At the HSE06 level, mullite-type Bi2Al4O9 shows a calculated E_g of 4.04 eV. At the r²SCANh level, AgGeSiP3 (Cm) shows a calculated E_g of 0.39 eV. At the r2SCAN level, tetragonal CaAu3Si (P4/nmm, #129) shows a calculated E_g of 0.00 eV. At the HSE06 level, NaBS2 (R-3c) shows a calculated E_g of 3.49 eV. According to HSE06, monoclinic Cu2Ga2TeSe3 (C2, #5) has a calculated E_g of 1.30 eV. At the TASK level, tetragonal Zn2GeTe4 (I-4, #82) shows a calculated E_g of 1.08 eV. At the HSE06 level, K3AlO3 (C2/m) shows a calculated E_g of 4.61 eV. According to r2SCAN, Sr3AlO (Pm-3m) has a calculated E_g of 0.00 eV. At the HSE06 level, orthorhombic Na2MnS2 (Ibam, #72) shows a calculated E_g of 3.48 eV. According to HSE06, cubic Ca6SnO8 (Fm-3m, #225) has a calculated E_g of 4.91 eV. At the HSE06 level, tetragonal Zn2SnGeP4 (I-4, #82) shows a calculated E_g of 1.91 eV. According to HSE06, alpha-zinc metaphosphate has a calculated E_g of 7.08 eV. At the HSE06 level, BaCu2SiS4 (I222) shows a calculated E_g of 2.28 eV. At the HSE06 with spin-orbit coupling level, HgSb2 (P-3m1) shows a calculated E_g of 0.00 eV. At the G0W0 with spin-orbit coupling level, orthorhombic MgGa2SnN4 (Pmn2_1, #31) shows a calculated E_g of 2.87 eV. At the HSE06 level, rhombohedral Cu3TaTeS3 (R3m, #160) shows a calculated E_g of 2.39 eV. According to HSE06, monoclinic LaAsP4 (P2_1/m, #11) has a calculated E_g of 0.64 eV. According to r2SCAN, triclinic SrV4O10 (P-1, #2) has a calculated E_g of 0.66 eV. At the HSE06 level, Hg4SeS3 (R3m) shows a calculated E_g of 0.00 eV. According to HSE06, Pb5ZrTi4O15 (Cmm2) has a calculated E_g of 3.21 eV. At the G0W0 with spin-orbit coupling level, tetragonal Ag2HgSiSe4 (I-4, #82) shows a calculated E_g of 1.36 eV. According to DD-r²SCANH with spin-orbit coupling, orthorhombic Na2MgTe2 (Ibam, #72) has a calculated E_g of 3.62 eV. At the HSE06 level, Cs2AgScCl6 (Fm-3m) shows a calculated E_g of 4.92 eV. According to r2SCAN, orthorhombic Ce2Pt8B (Amm2, #38) has a calculated E_g of 0.00 eV. According to r²SCAN+rVV10, trigonal SnSb2Te3 (P-3m1, #164) has a calculated E_g of 0.00 eV. At the HSE06 level, orthorhombic SrSn2O5 (Cmce, #64) shows a calculated E_g of 3.15 eV. According to HSE06+D3, orthorhombic LaI2Br (Cmc2_1, #36) has a calculated E_g of 2.79 eV. According to r²SCANh, Zn3MoN4 (Pmn21) has a calculated E_g of 3.21 eV. At the r²SCAN+U level, triclinic MgFeVMo3O14 (P1, #1) shows a calculated E_g of 2.73 eV. At the HSE06 level, triclinic SbSeS5 (P1, #1) shows a calculated E_g of 2.38 eV. According to DD-r²SCANH with spin-orbit coupling, Sr2YNbO6 (Fm-3m) has a calculated E_g of 5.52 eV. In the lab, Sr2YNbO6 (P21/c) shows a band gap of 3.9 eV (powder, diffuse reflectance). According to DD-RSH-CAM with spin-orbit coupling, monoclinic RaGe7N10 (Pc, #7) has a calculated E_g of 4.47 eV.